Calculated properties

compound & symmetry & case & functional & remark & result & measured \\
\hline
Zr2SrBaO6 & R3m & pressure: 10 GPa & r2SCAN & - & volume 13.8 Å³/atom & - \\
Mg5S2SeTe2 & C2/m & - & EV93 & - & computed smallest direct gap 1.126 eV & - \\
Y3PSb2 & P-3m1 & - & r2SCAN & - & computed band gap 0.00 eV & - \\
Al2PtRh & Fm-3m & - & PBEsol & - & lowest optical phonon at the zone centre (negative if imaginary) 126.0 cm⁻¹ & - \\
hexagonal MoSi2 & - & [0001] axis strained uniaxially by -3% & SevenNet-0 (machine-learned potential) & - & volume 13.6 Å³/atom & unstrained MoSi2 (I4/mmm): volume 13.42 Å³/atom (diffraction) \\
Cu4ScP2 & P42/mnm & - & r2SCAN & - & volume 13.3 Å³/atom & - \\
C5H4N2O2 & P21/m & [010] axis strained uniaxially by -1% & HSE06+D3 & - & lattice constant a 5.985 Å; lattice constant b 6.148 Å; lattice constant c 7.433 Å; density 1.626 g/cm³; mean distance to the nearest neighbour 1.152 Å; shortest distance from N to its first shell of neighbours 1.323 Å & C5H4N2O2 (P21/m): a = 6.008, b = 6.352, c = 7.483 Å (single crystal, 293 K, single-crystal X-ray diffraction, on the paper's own axes) \\
PtFeMnTi & F-43m & +2.25% (001) biaxial strain, out-of-plane dimension fixed & r2SCAN & doubtful & density of states within about 0.2 eV of the Fermi level 0.669 states/eV per atom; mean Fermi velocity 2.647 10⁵ m/s; spin polarisation near the Fermi level -26.82 %; largest spin moment on one atom 3.826 μB; orbital moment of the most magnetic element 0.029 μB; energy relative to the unstrained cell 14.45 meV/atom & - \\
Ti3Se & Cmcm & - & PBEsol+SOC & - & computed band gap 0.00 eV & - \\
GaIn3Sb4Se4Te8 & Pm & - & vdW-DF2 & - & energy of formation -0.21 eV/atom & - \\
Ta5VCr2 & I4/mmm & +4.5% biaxial strain in the (110) plane, other dimensions held & r2SCAN+rVV10+SOC & doubtful: the average over energy may be far from the value at the Fermi level itself, and can even change the other way & density of states within about 0.2 eV of the Fermi level 1.338 states/eV per atom & - \\
Li2Al2SiS6 & Cc & - & PBEsol & without LO-TO splitting & top optical phonon 584 cm-1 & - \\
La2Te2S & R-3m & - & LDA & - & computed band gap 1.02 eV & - \\
GaAuClBr3 & P1 & - & PET-OMAD-S (machine-learned potential) & without LO-TO splitting & top optical phonon 385 cm-1 & - \\
Ni2Au7 & P-31m & - & HSEsol+SOC & - & computed band gap 0.00 eV & - \\
K3RhO4 & I4/mmm & - & MACE-MPA-0 (machine-learned potential) & - & elastic constant C44 8.22 GPa; Poisson's ratio (Hill average) 0.302; longitudinal speed of sound in a polycrystal 4.215 km/s; transverse speed of sound in a polycrystal 2.245 km/s; elastic Debye temperature 282.4 K & - \\